{"compound": "cubic KTaO3", "method": "DFT (PBE)", "cell length a [Å]": 4.029, "volumetric mass density [g/cm^3]": 6.808, "avg. NN distance r_NN [Å]": 2.181, "experimental value": "a = 3.989 Å (perovskite), density = 7.012 g/cm³ (cubic perovskite)"}
{"compound": "brownmillerite Sr2In2O5", "space_group": "Ima2", "system": "-2% uniaxial strain along [001]", "method": "DFT (PBE)", "cell length a [Å]": 16.08, "b [Å]": 6.160, "cell parameter along the c axis [Å]": 5.791, "volumetric mass density [g/cm^3]": 5.615, "avg. NN distance r_NN [Å]": 2.180, "shortest O–X distance (X in the first shell) [Å]": 2.046, "experimental value": "Sr2In2O5 (Ima2): a = 15.84, b = 6.049, c = 5.81 Å (diffraction, on the paper's own axes)"}
{"compound": "Cs2Cd2Cl3Br3", "space_group": "P-6m2", "method": "DFT (PBE)", "cell length a [Å]": 7.740, "cell parameter along the c axis [Å]": 6.762, "volumetric mass density [g/cm^3]": 3.961, "avg. NN distance r_NN [Å]": 2.952, "shortest Cl–X distance (X in the first shell) [Å]": 2.673, "longest Cl bond length in the first coordination shell [Å]": 2.673}
{"compound": "InAlO3", "space_group": "R3c", "system": "uniaxially strained by +1% along [1-100]", "method": "DFT (PBEsol)", "cell length a [Å]": 5.187, "cell parameter along the c axis [Å]": 13.34, "volumetric mass density [g/cm^3]": 6.124, "avg. NN distance r_NN [Å]": 1.939, "shortest Al–X distance (X in the first shell) [Å]": 1.893, "longest Al bond length in the first coordination shell [Å]": 2.006}
{"compound": "Y2MnCoO6", "space_group": "P-6m2", "method": "DFT (PBEsol)", "remark": "not the ground state", "cell length a [Å]": 3.507, "cell parameter along the c axis [Å]": 11.28, "volumetric mass density [g/cm^3]": 5.362, "avg. NN distance r_NN [Å]": 1.955, "shortest O–X distance (X in the first shell) [Å]": 1.836, "longest O bond length in the first coordination shell [Å]": 2.025}
{"compound": "Zr2CN", "space_group": "R-3m", "method": "r2SCAN meta-GGA", "cell length a [Å]": 3.288, "cell parameter along the c axis [Å]": 16.13, "volumetric mass density [g/cm^3]": 6.874, "avg. NN distance r_NN [Å]": 2.322, "shortest Zr–X distance (X in the first shell) [Å]": 2.317, "longest Zr bond length in the first coordination shell [Å]": 2.335}
{"compound": "HfZrGe2O8", "space_group": "I-4", "system": "-1% (001) biaxial strain", "method": "DFT (PBE)", "cell length a [Å]": 4.850, "cell parameter along the c axis [Å]": 10.74, "volumetric mass density [g/cm^3]": 7.137, "avg. NN distance r_NN [Å]": 1.843, "shortest Zr–X distance (X in the first shell) [Å]": 2.132, "longest Zr bond length in the first coordination shell [Å]": 2.299}
{"compound": "Y2O2Se", "space_group": "P-3m1", "system": "uniaxially strained by -2% along [0001]", "method": "DFT (PBE)", "cell length a [Å]": 3.866, "cell parameter along the c axis [Å]": 6.698, "volumetric mass density [g/cm^3]": 5.530, "avg. NN distance r_NN [Å]": 2.396, "shortest O–X distance (X in the first shell) [Å]": 2.254, "longest O bond length in the first coordination shell [Å]": 2.299}
{"compound": "Cd4HgTe5", "space_group": "I-4", "system": "+2% (001) biaxial strain", "method": "DFT (PBEsol)", "cell length a [Å]": 10.47, "cell parameter along the c axis [Å]": 6.313, "volumetric mass density [g/cm^3]": 6.180, "avg. NN distance r_NN [Å]": 2.822, "shortest Cd–X distance (X in the first shell) [Å]": 2.821, "longest Cd bond length in the first coordination shell [Å]": 2.823}
{"compound": "FeCo2", "space_group": "C2/m", "system": "uniaxially strained by +0.75% along [001]", "method": "DFT (PBEsol)", "cell length a [Å]": 10.78, "b [Å]": 2.471, "cell parameter along the c axis [Å]": 4.964, "volumetric mass density [g/cm^3]": 8.982, "avg. NN distance r_NN [Å]": 2.439, "shortest Co–X distance (X in the first shell) [Å]": 2.417}
{"compound": "Li2BiNbO6", "space_group": "P4/m", "method": "r2SCAN meta-GGA", "cell length a [Å]": 5.479, "cell parameter along the c axis [Å]": 4.006, "volumetric mass density [g/cm^3]": 5.685, "avg. NN distance r_NN [Å]": 2.070, "shortest Li–X distance (X in the first shell) [Å]": 2.412, "longest Li bond length in the first coordination shell [Å]": 2.412}
{"compound": "Pb2GaSbO6", "space_group": "P4/mmm", "system": "+1.5% uniaxial strain along [110]", "method": "DFT (PBEsol)", "cell length a [Å]": 3.979, "cell parameter along the c axis [Å]": 7.972, "volumetric mass density [g/cm^3]": 9.238, "avg. NN distance r_NN [Å]": 2.114, "shortest Ga–X distance (X in the first shell) [Å]": 1.989, "longest Ga bond length in the first coordination shell [Å]": 2.023}
{"compound": "LuFeB3P", "space_group": "Pbam", "method": "DFT (PBE)", "cell length a [Å]": 6.046, "b [Å]": 11.90, "cell parameter along the c axis [Å]": 3.505}
{"compound": "Tc2Al", "space_group": "I4/mmm", "system": "-0.75% uniaxial strain along [001]", "method": "DFT (PBEsol)", "cell length a [Å]": 2.959, "cell parameter along the c axis [Å]": 9.398, "volumetric mass density [g/cm^3]": 8.989, "avg. NN distance r_NN [Å]": 2.598, "shortest Tc–X distance (X in the first shell) [Å]": 2.582, "longest Tc bond length in the first coordination shell [Å]": 3.187, "experimental value": "unstrained Tc2Al (I4/mmm): density = 8.895 g/cm³ (X-ray); unstrained Tc2Al (MoSi2 type, I4/mmm): a = 2.977, c = 9.476 Å"}
{"compound": "YScAlN3", "space_group": "Imm2", "system": "+2.4% (001) biaxial strain", "method": "r2SCAN meta-GGA", "cell length a [Å]": 3.227, "b [Å]": 4.771, "cell parameter along the c axis [Å]": 9.405, "volumetric mass density [g/cm^3]": 4.652, "avg. NN distance r_NN [Å]": 2.181, "shortest Sc–X distance (X in the first shell) [Å]": 2.177}
{"compound": "HfZrO4", "space_group": "C2/m", "system": "ordering with C2/m symmetry, 25% of pairs unlike", "method": "r2SCAN meta-GGA", "cell length a [Å]": 11.31, "b [Å]": 3.997, "cell parameter along the c axis [Å]": 7.996, "volumetric mass density [g/cm^3]": 6.551, "avg. NN distance r_NN [Å]": 2.057, "conventional-cell β [deg]": 110.6}
{"compound": "Cs3V2F9", "space_group": "P63/mmc", "method": "PBE+U", "cell length a [Å]": 6.450, "cell parameter along the c axis [Å]": 15.51}
{"compound": "Ta7W", "space_group": "Im-3m", "method": "DFT (PBE)", "cell length a [Å]": 6.592, "volumetric mass density [g/cm^3]": 16.82, "avg. NN distance r_NN [Å]": 2.854, "shortest Ta–X distance (X in the first shell) [Å]": 2.854, "longest Ta bond length in the first coordination shell [Å]": 2.854}
{"compound": "Mg2Cd2ZnHgTe6", "space_group": "C2", "system": "+0.5% (100) biaxial strain", "method": "r2SCAN meta-GGA", "cell length a [Å]": 6.416, "b [Å]": 19.42, "cell parameter along the c axis [Å]": 6.493, "volumetric mass density [g/cm^3]": 5.357, "avg. NN distance r_NN [Å]": 2.754, "shortest Cd–X distance (X in the first shell) [Å]": 2.829}
{"compound": "ScGaN2", "space_group": "R-3m", "method": "DFT (PBE)", "cell length a [Å]": 3.138, "cell parameter along the c axis [Å]": 14.93, "volumetric mass density [g/cm^3]": 5.585, "avg. NN distance r_NN [Å]": 2.186}
{"compound": "Nb2MoReS8", "space_group": "Pmm2", "system": "uniaxially strained by -0.8% along [100]", "method": "PBE+D3(BJ)", "cell length a [Å]": 3.178, "b [Å]": 11.94, "cell parameter along the c axis [Å]": 5.563, "volumetric mass density [g/cm^3]": 5.697, "avg. NN distance r_NN [Å]": 2.407, "shortest Nb–X distance (X in the first shell) [Å]": 2.433}
{"compound": "zinc-blende AlP", "method": "DFT-LDA", "cell length a [Å]": 5.433, "volumetric mass density [g/cm^3]": 2.401, "avg. NN distance r_NN [Å]": 2.352, "experimental value": "a = 5.451 Å (sphalerite, 298 K), density = 2.42 g/cm³ (zincblende, 298 K)"}
{"compound": "ScN", "space_group": "Fm-3m", "system": "uniaxially strained by +2% along [111]", "method": "DFT-LDA", "cell length a [Å]": 4.447, "volumetric mass density [g/cm^3]": 4.455, "avg. NN distance r_NN [Å]": 2.224, "shortest N–X distance (X in the first shell) [Å]": 2.224, "longest N bond length in the first coordination shell [Å]": 2.224, "avg. transverse strain ε_T [%]": -0.365, "experimental value": "unstrained ScN (NaCl type, Fm-3m): a = 4.496 Å (298 K); unstrained ScN (cubic, Fm-3m): density = 4.21 g/cm³ (theoretical density)"}
{"compound": "YLuAl2O6", "space_group": "P-3m1", "system": "+1% (0001) biaxial strain", "method": "DFT (PBE)", "cell length a [Å]": 3.453, "cell parameter along the c axis [Å]": 11.37, "volumetric mass density [g/cm^3]": 5.857, "avg. NN distance r_NN [Å]": 1.938, "shortest O–X distance (X in the first shell) [Å]": 1.817, "longest O bond length in the first coordination shell [Å]": 1.993}
{"compound": "K3W4O12", "space_group": "Im-3m", "system": "4 GPa", "method": "DFT (PBEsol)", "cell length a [Å]": 7.729, "volumetric mass density [g/cm^3]": 7.515, "avg. NN distance r_NN [Å]": 2.057, "shortest O–X distance (X in the first shell) [Å]": 1.932, "longest O bond length in the first coordination shell [Å]": 1.932, "volume change [%]": -1.679}
{"compound": "Na2BaMgP2O8", "space_group": "P-3", "system": "-1.5% (0001) biaxial strain", "method": "DFT (PBE)", "cell length a [Å]": 5.272, "cell parameter along the c axis [Å]": 7.149, "volumetric mass density [g/cm^3]": 3.836, "avg. NN distance r_NN [Å]": 1.793, "shortest O–X distance (X in the first shell) [Å]": 1.539, "longest O bond length in the first coordination shell [Å]": 1.557, "experimental value": "unstrained Na2BaMgP2O8 (P-3): a = 5.304, c = 6.992 Å (diffraction)"}
{"compound": "CoCuGaSb", "space_group": "Pmc21", "method": "DFT (PBEsol)", "cell length a [Å]": 3.637, "b [Å]": 5.864, "cell parameter along the c axis [Å]": 5.680, "volumetric mass density [g/cm^3]": 8.607, "avg. NN distance r_NN [Å]": 2.436, "shortest Ga–X distance (X in the first shell) [Å]": 2.358}
{"compound": "Mo3SnS8", "space_group": "P-6m2", "method": "r2SCAN+D3(BJ)", "cell length a [Å]": 3.274, "cell parameter along the c axis [Å]": 24.49, "volumetric mass density [g/cm^3]": 4.844, "avg. NN distance r_NN [Å]": 2.446, "shortest Sn–X distance (X in the first shell) [Å]": 2.505, "longest Sn bond length in the first coordination shell [Å]": 2.505}
{"compound": "Ag2AlGaTe4", "space_group": "I-4", "method": "DFT (PBE)", "cell length a [Å]": 6.408, "cell parameter along the c axis [Å]": 12.29, "volumetric mass density [g/cm^3]": 5.417, "avg. NN distance r_NN [Å]": 2.700}
{"compound": "CaMg2Tb2Mn13", "space_group": "R-3m", "method": "DFT (PBE)", "cell length a [Å]": 5.228, "cell parameter along the c axis [Å]": 35.54}
{"compound": "CdMgZn2Se4", "space_group": "P-42m", "method": "DFT (PBE)", "cell length a [Å]": 5.891, "cell parameter along the c axis [Å]": 5.968, "volumetric mass density [g/cm^3]": 4.678, "avg. NN distance r_NN [Å]": 2.533, "shortest Cd–X distance (X in the first shell) [Å]": 2.662, "longest Cd bond length in the first coordination shell [Å]": 2.662}
{"compound": "ScIn3O6", "space_group": "R3", "system": "+3% (0001) biaxial strain", "method": "DFT (PBEsol)", "cell length a [Å]": 5.628, "cell parameter along the c axis [Å]": 14.06, "volumetric mass density [g/cm^3]": 6.268, "avg. NN distance r_NN [Å]": 2.137, "shortest In–X distance (X in the first shell) [Å]": 2.160, "longest In bond length in the first coordination shell [Å]": 2.295}